| compound | space group | system | method | V/N [Å³/atom] | observed |
|---|---|---|---|---|---|
| SrAgAs | P6₃/mmc, #194 | - | r2SCAN+rVV10 | 24.4 | volume = 24.55 Å³/atom (diffraction) |
| CdIn2Te2 | Cmc21 | - | r2SCAN+rVV10 | 33.7 | - |
| Pb2GeS4 | C2/c | - | r2SCAN+rVV10 | 27.7 | Pb2GeS4 (P21/c): volume = 25.22 Å³/atom (diffraction) |
| NaSiC₂ | P-3m1, #164 | - | r²SCAN | 17.8 | - |
| TlErP₂Se₆ | P2₁, #4 | - | r2SCAN+rVV10 | 25.6 | - |
| NaAgPo₆ | Pm-3m, #221 | - | r2SCAN+rVV10 | 33.1 | - |
| CaPd₂Sn | Fm-3m, #225 | - | GGA-PBEsol | 18.5 | - |
| Mg₂AuAl₃ | Cmcm, #63 | ISPIN = 1 | r²SCAN | 19.2 | - |
| Au₃GaBi₂ | P3m1, #156 | - | r²SCAN | 24.2 | - |
| BiSBr | C2/m | - | r2SCAN+rVV10 | 28.0 | BiSBr (Pnma): volume = 26.00 Å³/atom (diffraction) |
| hexagonal osmium diboride | - | - | r²SCAN | 9.0 | OsB2 (Pmmn): volume = 9.14 Å³/atom (diffraction) |
| TaIr₅PtSn | P4/mmm, #123 | - | r²SCAN | 15.3 | - |
| Ac₃AlO₆ | Cmc2₁, #36 | - | r²SCAN | 17.1 | - |
| alpha-zinc orthovanadate | - | - | r²SCAN | 11.1 | - |
| CaZnSi₂ | Cmcm, #63 | - | vdW-DF-cx | 18.5 | - |
| YZr₂TaO₈ | Fmm2, #42 | - | r²SCAN | 11.8 | - |